Computed values

Q: What does QSGW with the vertex give for Ca3Sn2O7 (Cmc21)?
A: The band gap by QSGW with the vertex is 6.22 eV and the least direct gap by QSGW with the vertex is 6.27 eV.

Q: What does r²SCAN give for a Ta4Re3Pd(201) slab (P4/mmm)?
A: The surface energy is 3.02 J/m2.

Q: What does r²SCAN give for BaCu2GeS4 (P3121)?
A: The formation energy is -0.97 eV/atom.

Task: estimate the r²SCAN result for a K7Na(111) slab (Fm-3m) (remark: perhaps lowered by a distortion).
Answer: surface energy 0.16 J/m2

Task: estimate the a fit to the RPA's screening (on r2SCAN's bands) result for Cs2AgYCl6 (Fm-3m).
Answer: inverse range of the screening 1.26 Å⁻¹

Task: estimate the r²SCAN result for LaLu3Cr6O24 (P-1).
Answer: density 3.62 g/cm³, energy above competing phases 11 meV/atom and cohesive energy 5.57 eV/atom

As measured, Cs3BS3 (P21/c) has a volume of 33.02 Å³/atom (diffraction).
Task: estimate the r2SCAN0 result for Cs3BS3 (R-3c).
Answer: volume 37.1 Å³/atom

Q: What does r²SCAN give for NaCu3Ga2Nb2O12 (Pn-3)?
A: The density is 5.92 g/cm³, the energy above competing phases is 44 meV/atom and the cohesive energy is 5.18 eV/atom.

Q: What does r²SCAN give for Pt3Ga2GeSi3 (Pcca)?
A: The net magnetic moment is 0.00 μB/atom.

Q: What does r²SCAN give for LaYRu4Si4 (Cmmm)?
A: The mean energy of a set of vacancies is 2.98 eV.

Task: estimate the r2SCAN+rVV10 result for a KCu2Au3(20-21) slab (P6/mmm).
Answer: work function 3.80 eV

Q: What does r2SCAN+U give for Ti8O15 (P-1)?
A: The shear modulus is 96 GPa and the Young's modulus is 248 GPa.